First-principles data

Compound	Space group	Case	Functional	Calculated bandgap energy [eV]	experiment
ScYSi2O7	C2, #5	C2 ordering, 100% unlike pairs	HSE	6.70	-
SnCdO3	R32, #155	at 5 GPa	r²SCANh	2.07	SnCdO3 (perovskite) at ambient pressure: band gap 3.0 eV
InTlS2-III	P63/mmc, #194	(11-20)-plane biaxial strain: +2%, cell clamped out of plane	GGA-PBEsol	0.27	unstrained InTlS2 (C2/c): band gap 2.2 eV (indirect)
MnP-type CrP	-	(100) in-plane biaxial strain of -3%	GGA-PBE	0.00	-
AlGaIn2S6	P-6m2, #187	at 4 GPa	GW (G0W0@PBE)	1.62	-
Cu3AgAs4S4	Pm, #6	(001) in-plane biaxial strain of -3%	revPBE+D3(BJ)	0.00	-
MgAl2SnO6	R32	at 12 GPa	optB86b-vdW	1.88	-
Si4Ge3C	P-43m, #215	-	MS2	0.00	-
VTa3Te8	P3m1, #156	-	revTPSS	0.00	-
ordered Sn0.5Ge0.5O	Cmc21, #36	at 1.5 GPa	HSE06@PBE	2.13	-
ReSSe	P-1	+1% biaxial strain in the (001) plane	HSE06@PBE	1.53	unstrained ReSSe (alloy, P-1): optical gap 1.39 eV (exciton peak in optical absorption)
fluorite HfO2	-	-	HSE06@PBE	5.62	HfO2 (phase not stated): band gap 5.78 eV